Calculated properties

| Formula | Space group | Case | lab value | Method | Remark | Result |
|---|---|---|---|---|---|---|
| MoB | C2/c | Mn substitutional on Mo (Mn_Mo), on 1 of 14 sublattice sites | - | DFT (r2SCAN) | - | lattice constant a 3.155 Å; lattice constant b 8.453 Å; lattice constant c 3.076 Å; mean distance from the doped site to its 7 nearest neighbours 2.317 Å; change in volume per atom -0.744 % |
| Mg4SnGeSi2N8 | P1 | neutral Ge-on-Si antisite (site 1 of 2), 32-atom cell | - | PBE0@PBE | - | theoretical widest gap near the Fermi level 4.822 eV; theoretical gap between filled and empty levels 4.822 eV |
| (0001)-oriented Fe2Mn surface | P-3m1 | 17.9-Å-thick slab | - | DFT (PBEsol) | not the ground state; doubtful | mean distance to the nearest neighbour 2.394 Å; distance between the film's outermost nuclei 15.79 Å; shortest distance between two atoms 2.357 Å |
| WSSe | P3m1 | neutral W on the Se site (W_Se) (site 2 of 4), 36-atom host supercell, chemical potentials taken from the elemental phases | - | vdW-DF-cx | doubtful: it includes the strain energy of another functional's geometry | formation energy 5.45 eV |
| α-Hg2MoO4 | - | sheet, 2 monolayers | - | HSE06@PBE | - | theoretical smallest direct gap 3.222 eV |
| α-Si3N4 | P31c | neutral N vacancy (V_N) (site 3 of 4), nitrogen-rich, 28 atoms/cell | - | DFT (LDA) | doubtful | formation energy 5.87 eV |
| CoSBr | Pmmn | sheet, 2 monolayers | - | DFT (PBE) | - | work function 5.83 eV |
| Ca2GaSn | Amm2 | (010) surface, 6.8 Å film | - | DFT (PBEsol) | - | mean distance to the nearest neighbour 2.911 Å; distance between the film's outermost nuclei 4.736 Å; shortest distance between two atoms 2.674 Å |
| In3GaAs4 | Cm | (010) surface, 8.5 Å film | - | DFT (PBEsol) | - | mean distance to the nearest neighbour 2.534 Å; distance between the film's outermost nuclei 7.105 Å; shortest distance between two atoms 2.433 Å |
| Sb2O3 | P21/c | - | - | PBE+D3(BJ) | - | mean distance from Sb to its 3 nearest neighbours 2.070 Å |
| B2 NiAl | Pm-3m | Cr substitutional on Al (Cr_Al), on 1 of 16 sublattice sites | - | MACE-MPA-0 (machine-learned potential) | - | substitution energy 1.77 eV |
| (0 1 0)-oriented CuAl3 surface | C2/m | 5.6-Å-thick slab | - | PET-MAD-S 1.6 (machine-learned potential) | - | surface energy 1.19 J/m2 |
| Mo4SSe4Te3 | P3m1 | neutral S vacancy, 48-atom cell, from the pure elements | - | r2SCAN+D3(BJ) | - | formation energy 3.74 eV |
| LaIrSi3 | I4mm | (100) surface, 4.3 Å film | - | PET-OMat-S (machine-learned potential) | - | surface energy 1.24 J/m2 |
| Ti3VO8 | Cmmm | - | - | LAK | - | largest spin moment on one atom 0.946 μB |
| CaSi2 | Fddd | - | CaSi2 (P-3m1): volume = 22.25 Å³/atom (diffraction) | DFT (PBEsol) | - | volume 20.2 Å³/atom |
| delafossite LaCuO2 | R-3m | (11-20) surface, 3.9 Å film | - | DFT (PBE) | - | mean distance to the nearest neighbour 1.911 Å; distance between the film's outermost nuclei 1.790 Å; shortest distance between two atoms 1.798 Å |
| (1 0 0)-oriented PtNi5 surface | Cmmm | 3.6-Å-thick slab | - | DFT (PBE) | - | magnetic moment 0.69 μB/atom |
| α-SnO | P4/nmm | - | - | PBE+D3(BJ) | - | density of states within about 0.2 eV of the Fermi level 0.042 states/eV per atom |
| In2Ga2AlP5 | Cm | Ti substitutional on In (Ti_In) (site 1 of 2), on 1 of 6 sublattice sites | - | DFT (PBE) | doubtful: it includes the strain energy of another functional's geometry | substitution energy -0.30 eV |
| Fe3RuZn2Ge2 | I4mm | - | - | PET-OMat-S (machine-learned potential) | - | bulk modulus 127 GPa |
| (1 1 0)-oriented SrB6 surface | Pm-3m | 8.9-Å-thick slab | SrB6 (Pm-3m): work function = 2.67 eV (thermionic emission) | DFT (r2SCAN) | - | work function 4.90 eV |
| Ti2HfCN2 | I4/mmm | Se substituting for C, 1 in 5 | - | r2SCAN+rVV10 | doubtful: it includes the strain energy of another functional's geometry | substitution energy 3.67 eV |
| BiSbTe3 | C2/m | - | - | DFT (LDA) | - | theoretical gap between filled and empty levels 0.034 eV |
| corundum-type In2O3 | R-3c | (0001) surface, 4.8 Å film | In2O3 (Ia-3): electron affinity = 4.5 eV | DFT (PBE) | - | electron affinity 4.34 eV |
| 3C-AlN | - | S substitutional on N (S_N), on 1 of 27 sublattice sites | - | DFT (PBE) | - | lattice constant a 4.437 Å; mean distance from the doped site to its 4 nearest neighbours 2.220 Å; change in volume per atom 2.299 % |
| Ga4TeSe3 | P3m1 | Cl substitutional on Se (Cl_Se) (site 2 of 3), on 1 of 12 sublattice sites | - | MACE-MPA-0+D3(BJ) (machine-learned potential) | - | substitution energy -0.11 eV |
| Na4SiGeO6 | Cm | - | - | SevenNet-l3i5 (machine-learned potential) | - | bulk modulus 58 GPa |
| Zn3O2S | Imm2 | - | - | PBE+D3(BJ) | - | formation energy -1.21 eV/atom |
| (0 0 1)-oriented FeSi-type MnSi surface | - | 9.0-Å-thick slab | - | DFT (PBE) | - | mean distance to the nearest neighbour 2.333 Å; distance between the film's outermost nuclei 7.626 Å; shortest distance between two atoms 2.292 Å |
| (1 0 0)-oriented MnAs surface | Pnma | 8.1-Å-thick slab | - | DFT (PBEsol) | - | work function 4.88 eV |
| Mo2WO9 | P-3m1 | - | - | DFT (PBE) | doubtful: the cell and its end members may not have kept one structure | energy of mixing from WO3 and MoO3 in the Pm-3m structure 2.536 meV/atom |